DFT results

- Ag5CdSr (I-4m2): PET-OMat-S (machine-learned potential) volume 21.6 Å³/atom
- B1 SrO, -0.5% [110] uniaxial strain: PBEsol (remark: without LO-TO splitting) top optical phonon 209 cm-1; vs lab value: unstrained SrO (Fm-3m): highest zone-centre phonon = 227 cm⁻¹ (infrared dielectric response)
- wurtzite BeO, -1.5% biaxial strain parallel to (11-20): SCAN calculated band gap 8.82 eV; vs lab value: unstrained BeO (wurtzite, P63mc): band gap = 10.5 eV (approximate value)
- Y3Au2In (P4/mmm), -2% biaxial strain in the (100) plane: r2SCAN density of states within about 0.2 eV of the Fermi level 0.571 states/eV per atom, energy relative to the unstrained cell 6.220 meV/atom, mean in-plane stress, positive in tension -2.059 GPa